Simulation summary

crystal  symmetry  system  theory  remark  result  observed
FeCo3Cr2O8  Cm, #8  -  DFT (r2SCAN)  -  total magnetic moment per atom 0.1 μB/atom  -
InSbTe3  -  atomically thin sheet, +2% uniaxial strain along a shortest lattice vector  PBE+D3  doubtful  ionisation energy 4.9 eV  -
In3AlSb4  Pmmm  -  DFT (LDA)  -  ΔEf 0.1 eV/atom  -
NbRuRhCo  Pmmm  +3% biaxial strain in the (001) plane  PW91  -  electronic DOS in a window of about ±0.2 eV centered on the Fermi energy 0.965 states/eV per atom; average band velocity magnitude at EF 3.776 10⁵ m/s  -
W2MoN3  P3m1, #156  +2% biaxial strain in the (0001) plane  PET-MAD-S 1.6 (machine-learned potential)  -  cell volume per atom 12 Å³ per atom  -
BaSrTi2O6  Fm-3m, #225  -0.75% uniaxial strain along [111]  PET-OMat-S (machine-learned potential)  -  cell volume per atom 13 Å³ per atom  -
ScCrB4  Pmmm, #47  -  MACE-MPA-0 (machine-learned potential)  without LO-TO splitting  highest-frequency Γ mode without LO–TO splitting 952 cm^-1  -
Pb2SiN2Cl2  C2/m, #12  at 2 GPa  revPBE  -  cell volume per atom 22 Å³ per atom  -
hexagonal WC  -  -  LDA (VWN)  -  theoretical band gap 0.0 eV  band gap 0 eV (a metal, no gap)
Ta2NiS5  Cmcm, #63  -0.5% biaxial strain in the (010) plane  DFT (LDA)  -  strain energy 0.557 meV/atom; average of the two in-plane principal stresses (tension taken as positive) -0.995 GPa  -
CdZn3S4  Pm, #6  -  rSCAN  doubtful: it includes the strain energy of another functional's geometry  ΔEf -0.9 eV/atom  -
PdPt3Ge2Si2  Pm, #6  -  DFT-PBE  -  mass density 11.54 g/cc; average nearest-neighbor distance ⟨dNN⟩ 2.478 Å; cell length a 5.811 Å; length of lattice vector b 3.632 Å; length of lattice vector c 6.091 Å; conventional unit cell angle β 90.04 deg  -
Sr2AlTaO6  P4/mmm, #123  +1.5% biaxial strain in the (001) plane  DFT (r2SCAN)  doubtful  conduction-band effective mass 0.45 m_0  -
BN  Fmm2, #42  -1.2% uniaxial strain along [100]  GFN1-xTB (tight binding)  -  lowest ω_opt(Γ) (< 0 if imaginary) 630.2 cm^-1  -
In  Fm-3m  -  DFT-PBE  -  electronic DOS in a window of about ±0.2 eV centered on the Fermi energy 0.438 states/eV per atom; average band velocity magnitude at EF 14.54 10⁵ m/s; energy relative to bcc -14.61 meV/atom  -
SnO  Cmc21, #36  -  rev-vdW-DF2  -  cell volume per atom 18 Å³ per atom  volume 19.88 Å³/atom (diffraction)